DFT results

* rock-salt magnesium sulfide, vacancy-mediated Mg self-diffusion, q=-2: HSE (remark: not checked against measurements) 1NN hop barrier (d = 3.68 Å) 1.15 eV
* orthorhombic Bi₂TiO₅(100) (Pnma), top layer O, then O and Bi, from the bulk band edges: r²SCAN E_vac − E_CBM 3.30 eV
* Ag2InBS4 (I-4), Ag vacancy, site 2c at 0 0.5 0.25, in the growth that favours it most: r2SCAN with HSE06 band edges defect formation energy at the valence band maximum (q = 0) 1.06 eV, defect formation energy at the valence band maximum (q = -1) 1.17 eV
* double perovskite Ba₂ScNbO₆(111), top layer a half-occupied layer of Sc, then BaO₃: r²SCAN vertical relaxation of surface scandium (negative towards the centre of the slab) -0.30 Å
* tetragonal Y₂VO₄(PO₄) (I4̄m2), (110) facet, top layer 2 O, then YP, from the bulk band edges: r²SCAN E_vac − E_CBM 4.45 eV
* m-zirconia, pair made of a Ge-for-Zr substitution and a Sr-for-Zr substitution: HSE (remark: the host may rearrange around Ge_Zr–Sr_Zr(0)) M_tot (q = 0) 0 Bohr magnetons
* Rb3BiSe3 (P213), (110) surface, ending in Se over Rb, from the bulk band edges: HSE ionization potential 5.32 eV
* tetragonal Ag₂MgSnS₄ (I4̄), vacant S site: r2SCAN with HSE06 band edges (remark: further charges may be stable) double donor level (+/2+) above Ev 0.42 eV, double donor level (+/2+) below Ec 1.51 eV, donor level (0/+) above Ev 0.52 eV, donor level (0/+) below Ec 1.41 eV
* graphite (carbon) (P6₃/mmc), (0001) facet, top layer C, then C: r2SCAN+rVV10 work function φ 4.33 eV; vs lab value: work function = 4.56 eV (graphite (HOPG), (0001) face, UPS secondary electron cut-off)
* triclinic Bi₄(P₂Se₆)₃ (P1̄), Cl-for-Se substitution, Wyckoff 2i, at 0.17 0.78 0.3 in direct coordinates: DD-RSH-CAM transition level (-/+) above Ev 1.64 eV, transition level (-/+) below Ec 0.52 eV
* T2-MgAl2C2 (P-3m1), B on C's site: r2SCAN with HSE06 band edges number of unpaired electrons in the +1 charge state 2, number of unpaired electrons in the 0 charge state 1, number of unpaired electrons in the -1 charge state 0.00
* perovskite BaZrS3 (Pnma), interstitial S: r2SCAN+rVV10 with HSE06 band edges (remark: further charges may be stable) zero-phonon transition energy for hole capture by the q = +1 defect 1.02 eV, Franck-Condon shift dFC for capture of a hole by a center of charge +1 0.89 eV
* orthorhombic Zr₆GaC₄(001) (Cmcm), top layer Zr, then C: r²SCAN work function φ 3.19 eV
* perovskite SrIrO₃(010) (Pnma), top layer O, then Ir: r²SCAN work function φ 6.03 eV; vs lab value: SrIrO3 (orthorhombic perovskite, Pnma): work function = 5.3 eV (film, XPS secondary electron cut-off)
* hexagonal La₃AgSiS₇(112̄0) (P6₃), top layer La, then S, La and 2 S: r²SCAN vertical relaxation of surface lanthanum (negative towards the centre of the slab) -0.36 Å
* beta-Mn-type Mo₃Al₂C(111), top layer Mo₃C, then Al: r²SCAN work function φ 3.71 eV
* FeSn2 (I4/mcm), (110) surface, ending in Sn over 2 Fe and, on the other side, ending in 2 Sn over Sn: r²SCAN mean surface energy γ 0.78 J/m², average tensile surface stress (τ11 + τ22)/2 1.5 N/m
* orthorhombic lanthanum selenite (La₂(SeO₃)₃) (Pnma), vacant O site, 8d site (0.07, 0.04, 0.85): DD-RSH-CAM (remark: further charges may be stable) double donor level (+/2+) above Ev 2.46 eV, double donor level (+/2+) below Ec 4.11 eV, donor level (0/+) above Ev 3.24 eV, donor level (0/+) below Ec 3.32 eV
* monoclinic GdCOB (Ca₄GdO(BO₃)₃) (Cm), neutral vacant O site, 2a site (0.56, 0, 0.28), O-rich conditions: r²SCAN unrelaxed defect formation energy 6.66 eV, total moment difference (final − initial) 0.0 Bohr magnetons
* tetragonal samarium oxybromide (SmOBr) (P4/nmm): r2SCAN+rVV10 out-of-plane distance between a layer's outermost nuclei 5.64 Å, monolayer strain on release from the crystal -0.9 %, center-to-center distance between adjacent layers in the bulk 7.91 Å, shortest distance between atoms in adjacent layers 3.69 Å
* rhombohedral Ag₂Ta₄O₁₁ (R3̄c), Sr-for-Ag substitution, in equilibrium with the host's decomposition products: r2SCAN with HSE06 band edges (remark: further charges may be stable) defect formation energy at the valence band maximum (q = +1) -1.51 eV, defect formation energy at the valence band maximum (q = 0) 2.62 eV
* monoclinic La₄PdO₇(010) (C2/m), top layer La₄PdO₇, then La₄PdO₇, from the bulk band edges: HSE ionization potential 4.85 eV
* orthorhombic HoNiSi₂(100) (Cmcm), top layer HoNiSi₂, then HoNiSi₂: r²SCAN E_surf 1.70 J/m²
* La3BO3N2 (Pnma), Be on B's site: HSE acceptor level (-/0) above Ev 0.63 eV, acceptor level (-/0) below Ec 1.52 eV
* ZnSn2O5 (Cmcm), interstitial Zn: r2SCAN with HSE06 band edges (remark: further charges may be stable) double donor level (+/2+) above Ev 2.65 eV, double donor level (+/2+) below Ec 0.09 eV, donor level (0/+) above Ev 2.72 eV, donor level (0/+) below Ec 0.02 eV
* hexagonal KAg₅S₃ (P6̄2c), vacant K site, position 2a, x/a = 0, y/b = 0, z/c = 0: r2SCAN with HSE06 band edges acceptor level (-/0) above Ev 0.14 eV, acceptor level (-/0) below Ec 1.06 eV
* ε-HfH2 (I4/mmm), dilute Al solute: r²SCAN (remark: it replaces Hf) ΔH_sol at saturation 3.77 eV, misfit volume ΔV -3.9 Å³ per solute atom
* tetragonal Sc₄Cu₃Ag(001) (P4/mmm), top layer Sc, then Cu, Sc, Cu, Sc and Cu and, on the other side, top layer Ag, then Sc: r²SCAN mean surface energy γ 1.34 J/m², average tensile surface stress (τ11 + τ22)/2 1.7 N/m
* monoclinic NbSeCl₃ (P2/c), interstitial H: r2SCAN+rVV10 with HSE06 band edges donor level (0/+) above Ev 0.84 eV, donor level (0/+) below Ec 0.97 eV, acceptor level (-/0) above Ev 1.31 eV, acceptor level (-/0) below Ec 0.50 eV
* tetragonal BaPr₂MnS₅(102) (I4/mcm), top layer Pr, then S, from the bulk band edges: HSE (remark: 4f levels left out) ionization potential 5.40 eV
* orthorhombic Ba₂LaGeSe₅(001) (Cmc2₁), top layer Ba, then Se: r2SCAN+rVV10 work function φ 2.03 eV
* trigonal Nd₂TeS₂(011̄1) (P3̄m1), top layer S, then Nd, from the bulk band edges: r2SCAN+rVV10 (remark: 4f levels left out) ionization potential 5.44 eV